Calculated properties

GGA-PBE predicts that monoclinic GeSi₃ (Cm, monoclinic) (-2% uniaxial strain along [001]) has a length of lattice vector a of 10.92 Å, a b of 3.927 Å, a unit-cell edge length c of 12.65 Å, a ρ of 2.881 g/cm³, an average nearest-neighbor distance ⟨dNN⟩ of 2.369 Å and a minimum first-shell coordination distance d_min of Ge of 2.390 Å.
GGA-PBEsol predicts that hexagonal Ga₃Hf₃Ti₂ (P6₃/mcm, hexagonal) (+0.8% biaxial strain in the (0001) plane) has a length of lattice vector a of 7.846 Å, a unit-cell edge length c of 5.362 Å, a ρ of 9.764 g/cm³, an average nearest-neighbor distance ⟨dNN⟩ of 2.725 Å, a minimum first-shell coordination distance d_min of Hf of 2.739 Å and a d_max from Hf to its first coordination shell of 3.323 Å.
PBE+D3(BJ) predicts that trigonal Bi₆SeTe₅ (P3m1, trigonal) (-2% uniaxial strain along [1-100]) has a length of lattice vector a of 4.330 Å, a unit-cell edge length c of 23.84 Å, a ρ of 8.351 g/cm³, an average nearest-neighbor distance ⟨dNN⟩ of 3.069 Å, a minimum first-shell coordination distance d_min of Bi of 3.037 Å and a d_max from Bi to its first coordination shell of 3.243 Å.
Experiment gives BaZnOS (Cmcm) a = 3.962, b = 12.854, c = 6.117 Å (240 K, diffraction, on the paper's own axes). r²SCAN gives BaZnOS (Cmcm) a length of lattice vector a of 3.954 Å, a b of 12.90 Å, a unit-cell edge length c of 6.124 Å, a ρ of 5.331 g/cm³, an average nearest-neighbor distance ⟨dNN⟩ of 2.285 Å and a minimum first-shell coordination distance d_min of S of 2.325 Å.
GGA-PBE predicts that orthorhombic Hf₂Si₈TiW (C222, orthorhombic) has a length of lattice vector a of 8.432 Å, a b of 8.725 Å, a unit-cell edge length c of 4.892 Å, a ρ of 7.506 g/cm³, an average nearest-neighbor distance ⟨dNN⟩ of 2.572 Å and a minimum first-shell coordination distance d_min of Ti of 2.628 Å.
When unstrained BaZrO3 (cubic perovskite, Pm-3m) is measured, a = 4.192 Å (powder, 300 K, X-ray diffraction). When unstrained BaZrO3 (perovskite type, Pm-3m) is measured, the density is 6.232 g/cm³ (X-ray cell volume). GGA-PBE predicts that cubic BaZrO3 (Pm-3m) (-1% biaxial strain in the (111) plane) has a length of lattice vector a of 4.211 Å, a ρ of 6.153 g/cm³, an average nearest-neighbor distance ⟨dNN⟩ of 2.276 Å, a minimum first-shell coordination distance d_min of O of 2.105 Å, a d_max from O to its first coordination shell of 2.105 Å and a lattice strain perpendicular to the (111) planes of 0.743 %.
PBE+D3(BJ) gives hexagonal NbS₂Se₂W (P6̄m2, hexagonal) (+2% biaxial strain in the (0001) plane) a length of lattice vector a of 3.356 Å, a unit-cell edge length c of 12.19 Å, a ρ of 6.967 g/cm³, an average nearest-neighbor distance ⟨dNN⟩ of 2.514 Å, a minimum first-shell coordination distance d_min of Nb of 2.478 Å and a d_max from Nb to its first coordination shell of 2.478 Å.
GGA-PBE gives tetragonal AsEuFe₂P (I4mm, tetragonal) a length of lattice vector a of 3.882 Å, a unit-cell edge length c of 10.69 Å, a ρ of 7.617 g/cm³, an average nearest-neighbor distance ⟨dNN⟩ of 2.405 Å, a minimum first-shell coordination distance d_min of Eu of 3.134 Å and a d_max from Eu to its first coordination shell of 3.882 Å.